First-principles data

Formula & Symmetry & System & Method & Remark & Result & measured \\
\hline
Pb₂Si & Imm2 & at 4 GPa & WC & - & D(E) averaged from about 0.2 eV below to about 0.2 eV above EF 0.158 states/eV per atom & - \\
A15 Nb3Si & Pm-3n & - & PW91 & - & D(E) averaged from about 0.2 eV below to about 0.2 eV above EF 1.340 states/eV per atom & - \\
cubic double perovskite Ba₂FeMoO₆ & - & - & WC & - & D(E) averaged from about 0.2 eV below to about 0.2 eV above EF 0.187 states/eV per atom; spin polarization ratio near the Fermi energy -100 %; max. atomic spin moment ms 3.554 μB & ordered moment = 4.1 μB (for Fe, 10 K, neutron powder diffraction) \\
B2 NiMn & Pm-3m & at 10 GPa & rSCAN & - & D(E) averaged from about 0.2 eV below to about 0.2 eV above EF 0.582 states/eV per atom; average Fermi velocity 4.330 10⁵ m/s; spin polarization ratio near the Fermi energy -47.05 %; max. atomic spin moment ms 3.693 μB & - \\
L10 NiCu & P4/mmm & - & revPBE & doubtful & D(E) averaged from about 0.2 eV below to about 0.2 eV above EF 1.265 states/eV per atom & - \\
TiS & P6₃/mmc & +3% uniaxial strain along [11-20], other dimensions held & PBEsol & - & D(E) averaged from about 0.2 eV below to about 0.2 eV above EF 0.582 states/eV per atom; total energy per atom referenced to zero strain 7.216 meV atom⁻¹; uniaxial tensile stress (negative in compression) 6.208 GPa & - \\
NbWSe₄ & - & 2D slab & PBE & - & D(E) averaged from about 0.2 eV below to about 0.2 eV above EF 0.558 states/eV per atom & - \\
HgMn₃S₄ & P-3m1 & at 1.5 GPa & LDA & - & D(E) averaged from about 0.2 eV below to about 0.2 eV above EF 0.648 states/eV per atom; spin polarization ratio near the Fermi energy -2.19 %; max. atomic spin moment ms 2.669 μB & - \\
Au & Fm-3m & - & PBEsol & - & D(E) averaged from about 0.2 eV below to about 0.2 eV above EF 0.286 states/eV per atom; average Fermi velocity 13.36 10⁵ m/s; Voigt–Reuss–Hill shear modulus 25.43 GPa; Hill Young's modulus EH 72.73 GPa; stiffness matrix element C11 191.9 GPa; stiffness matrix element C12 163.6 GPa & shear modulus = 28.2 GPa (polycrystal), Young's modulus = 80 GPa, C11 = 186 GPa (fcc), C12 = 163 GPa (single crystal, 300 K) \\
Al₃N₂P & P3m1 & - & PBEsol & - & D(E) averaged from about 0.2 eV below to about 0.2 eV above EF 0.136 states/eV per atom; Voigt–Reuss–Hill shear modulus 61.48 GPa; Hill Young's modulus EH 159.5 GPa; stiffness matrix element C11 212.6 GPa; stiffness matrix element C12 61.89 GPa; stiffness matrix element C13 84.44 GPa & - \\
Li₂CdSn & P-6m2 & - & LDA & - & D(E) averaged from about 0.2 eV below to about 0.2 eV above EF 0.475 states/eV per atom; average Fermi velocity 8.529 10⁵ m/s & - \\
GaAl₂ & I4/mmm & +0.8% uniaxial strain along [100] & PBEsol & doubtful: the k-mesh, or the interpolation on it, may be too coarse & D(E) averaged from about 0.2 eV below to about 0.2 eV above EF 0.351 states/eV per atom; average Fermi velocity 13.32 10⁵ m/s; total energy per atom referenced to zero strain 0.158 meV atom⁻¹; uniaxial tensile stress (negative in compression) 0.795 GPa & - \\